Calculated properties

r²SCAN run on Sr2PbSnO (P4/mmm) finished: arithmetic mean of the Voigt and Reuss shear moduli = 28.61 GPa, Young's modulus (Voigt–Reuss–Hill average) = 72.39 GPa, polycrystalline Poisson's ratio ν (Hill average) = 0.265, aggregate compressional wave velocity V_P = 3.714 km/s, polycrystalline transverse sound velocity = 2.099 km/s, Θ_D (elastic) = 233.3 K
PET-OMat-S (machine-learned potential) run on tetragonal YSc2Al (P4mm, tetragonal) finished: arithmetic mean of the Voigt and Reuss shear moduli = 29.76 GPa, Young's modulus (Voigt–Reuss–Hill average) = 75.83 GPa, elastic constant C11 = 84.97 GPa, elastic constant C12 = 31.34 GPa, elastic constant C13 = 50.09 GPa, elastic constant C33 = 70.23 GPa
SevenNet-0 (machine-learned potential) run on Zn3Al (R-3m) finished: arithmetic mean of the Voigt and Reuss shear moduli = 9.39 GPa, Young's modulus (Voigt–Reuss–Hill average) = 27.01 GPa, elastic constant C11 = 79.48 GPa, elastic constant C12 = 64.46 GPa, elastic constant C13 = 69.42 GPa, elastic constant C33 = 103.2 GPa
PET-OMat-S (machine-learned potential) run on ZrIrSb (P-42m) finished: arithmetic mean of the Voigt and Reuss shear moduli = 60.98 GPa, Young's modulus (Voigt–Reuss–Hill average) = 159.4 GPa, elastic constant C11 = 222.8 GPa, elastic constant C12 = 90.77 GPa, elastic constant C13 = 96.46 GPa, elastic constant C33 = 224.3 GPa
SevenNet-l3i5 (machine-learned potential) run on hexagonal V4AuSiC2 (P-6m2, hexagonal) finished: arithmetic mean of the Voigt and Reuss shear moduli = 63.48 GPa, Young's modulus (Voigt–Reuss–Hill average) = 171.8 GPa, elastic constant C11 = 267.0 GPa, elastic constant C12 = 139.7 GPa, elastic constant C13 = 158.1 GPa, elastic constant C33 = 321.1 GPa
PET-OMat-S (machine-learned potential) run on Ru2IrCo2 (R3m) finished: arithmetic mean of the Voigt and Reuss shear moduli = 149.6 GPa, Young's modulus (Voigt–Reuss–Hill average) = 369.4 GPa, elastic constant C11 = 472.9 GPa, elastic constant C12 = 140.3 GPa, elastic constant C13 = 99.75 GPa, elastic constant C33 = 464.9 GPa
EAM (force field) run on tetragonal Ti8Al (I4/mmm, tetragonal) finished: arithmetic mean of the Voigt and Reuss shear moduli = 46.03 GPa, Young's modulus (Voigt–Reuss–Hill average) = 120.7 GPa, elastic constant C11 = 181.2 GPa, elastic constant C12 = 46.65 GPa, elastic constant C13 = 88.08 GPa, elastic constant C33 = 150.3 GPa
SevenNet-0 (machine-learned potential) run on tetragonal Mn2Fe4Ga2C (P4/mmm, tetragonal) finished: arithmetic mean of the Voigt and Reuss shear moduli = 67.24 GPa, Young's modulus (Voigt–Reuss–Hill average) = 177.1 GPa, elastic constant C11 = 292.1 GPa, elastic constant C12 = 67.86 GPa, elastic constant C13 = 131.9 GPa, elastic constant C33 = 206.6 GPa
rVV10 run on Mg2MnIBr5 (Cm) finished: arithmetic mean of the Voigt and Reuss shear moduli = 10.74 GPa, Young's modulus (Voigt–Reuss–Hill average) = 27.62 GPa, highest Γ-point phonon frequency of the simulation cell = 257.6 cm⁻¹, maximum local spin moment = 4.494 μ_B, energy relative to the composition-weighted average of Mg2MnI6 and Mg2MnBr6 in their P-31m forms = 7.099 meV atom⁻¹, polycrystalline Poisson's ratio ν (Hill average) = 0.286
PET-OMat-S (machine-learned potential) run on monoclinic ordered Mg0.5Cd0.5S0.75Se0.25 (Cm, monoclinic) finished: arithmetic mean of the Voigt and Reuss shear moduli = 17.42 GPa, Young's modulus (Voigt–Reuss–Hill average) = 46.92 GPa, polycrystalline Poisson's ratio ν (Hill average) = 0.347, aggregate compressional wave velocity V_P = 4.509 km/s, polycrystalline transverse sound velocity = 2.183 km/s, Θ_D (elastic) = 248.2 K
PET-OMat-S (machine-learned potential) run on rhombohedral SrHfSb2 (R-3m, rhombohedral) finished: arithmetic mean of the Voigt and Reuss shear moduli = 26.54 GPa, Young's modulus (Voigt–Reuss–Hill average) = 68.08 GPa, elastic constant C11 = 84.13 GPa, elastic constant C12 = 27.55 GPa, elastic constant C13 = 42.72 GPa, elastic constant C33 = 76.24 GPa
PET-OMat-S+D3(BJ) (machine-learned potential) run on zircon-type yttrium vanadate finished: arithmetic mean of the Voigt and Reuss shear moduli = 48.06 GPa, Young's modulus (Voigt–Reuss–Hill average) = 128.5 GPa, elastic constant C11 = 235.3 GPa, elastic constant C12 = 51.78 GPa, elastic constant C13 = 83.33 GPa, elastic constant C33 = 292.2 GPa; vs lab value: Young's modulus 133 GPa, C11 244.5 GPa (zircon, 300 K, ultrasonic), C12 48.9 GPa, C13 81.2 GPa, C33 313.7 GPa (zircon, 300 K, ultrasonic)